First-principles data

- Ruddlesden-Popper Sr3Mo2O7 (I4/mmm): DFT (r2SCAN) bulk modulus 159 GPa
- Ti2VGa (Cmcm): DFT (PBEsol) bulk modulus 142 GPa
- Fe2MoO6 (R3m): DFT (r2SCAN) bulk modulus 97 GPa
- VCo3 (Pm-3m): DFT (r2SCAN) bulk modulus 223 GPa
- defect pyrochlore sodium metaantimonate: DFT (r2SCAN) bulk modulus 127 GPa
- ScFeC2 (P6_3/mmc): DFT (r2SCAN) bulk modulus 182 GPa
- NbVO5 (Cm): DFT (r2SCAN) bulk modulus 123 GPa
- Mg5Ni3O8 (I4/mmm): DFT (r2SCAN) bulk modulus 180 GPa
- Fe4Ni3PtSi16 (P-4m2): DFT (r2SCAN) bulk modulus 188 GPa
- orthorhombic calcium manganese oxide: DFT (r2SCAN) bulk modulus 199 GPa; vs experimental value: bulk modulus = 173.4 GPa (orthorhombic perovskite, powder, synchrotron XRD in diamond anvil cell)
- Ti2ReCo (Fm-3m): DFT (r2SCAN) bulk modulus 200 GPa
- LiAlO2 (I-42d): r²SCAN+rVV10 bulk modulus 106 GPa
- TiV2O4 (Cm): r²SCAN+U bulk modulus 185 GPa
- Zr2W3Mn (P63/mmc): DFT (r2SCAN) bulk modulus 189 GPa
- SrScZrAs3 (P2_1/m): DFT (r2SCAN) bulk modulus 77 GPa
- ZnTiN2 (zinc titanium nitride) (R-3m): DFT (r2SCAN) bulk modulus 232 GPa